Calculated properties

Crystal & Symmetry & Case & Method & Remark & Result & experiment \\
\hline
AgIn5S4Se4 & P-42m & neutral Cu interstitial, 28-atom cell & HLE16 & - & computed largest energy gap near the Fermi level 0.943 eV; computed HOMO-LUMO energy gap ΔEHL 0.000 eV & - \\
BaEuCu2Ga4 & Amm2 & - & r²SCAN & - & formation enthalpy -0.4 eV/atom & - \\
RhAu8 & I4/mmm & (110) surface, 12.1 Å film & r²SCAN & - & surface energy 1.1 J/m² & - \\
ordered Rb0.5K0.5CdP & P-3m1 & - & LAK & - & computed band-gap energy 0.9 eV & - \\
stannite Cu2HgSe4Sn & - & substitutional vanadium impurity at the tin site, 1 in 5 & rMS-RPBEl & doubtful: the moment doesn't fit the electron count, so bands are partly filled on this k-mesh & cell spin magnetic moment 1.126 Bohr magnetons; max. atomic spin moment ms 1.667 Bohr magnetons & - \\
tantalum dioxide (TaO2) & P21/c & (010) surface plane, 9.6 Å film & HSE & - & computed smallest direct gap 1.522 eV & TaO2 (P42/mnm): band gap 0.3 eV (film, spectroscopic ellipsometry) \\
BiIrY & P-62m & (10-10) surface plane, 13.1 Å film & vdW-DF-cx & - & density of states within about 0.2 eV of the Fermi energy 0.565 states/eV per atom & - \\
CoPd2 & C2/m & (100) surface, 9.7 Å film & HSE & doubtful: it includes the strain energy of another functional's geometry & surface energy 1.5 J/m² & - \\
ordered BaAg2Ga1.5Al0.5 & C222 & In_Ag defect (site 1 of 3), 1 in 12 & PET-OMat-S (machine-learned potential) & - & substitutional energy -0.4 eV & - \\
ZrTiO4 & I41md & (110) surface, 9.4 Å film & r²SCAN & - & ionization potential (IP) 7.7 eV & - \\
α-PbO2-type germania & - & P_Ge defect, 1 in 8 & r²SCAN & - & substitutional energy 2.2 eV & - \\
Ba2Bi2O2Se3 & C2/m & - & HSE & - & computed largest energy gap near the Fermi level 1.923 eV; computed HOMO-LUMO energy gap ΔEHL 1.923 eV & - \\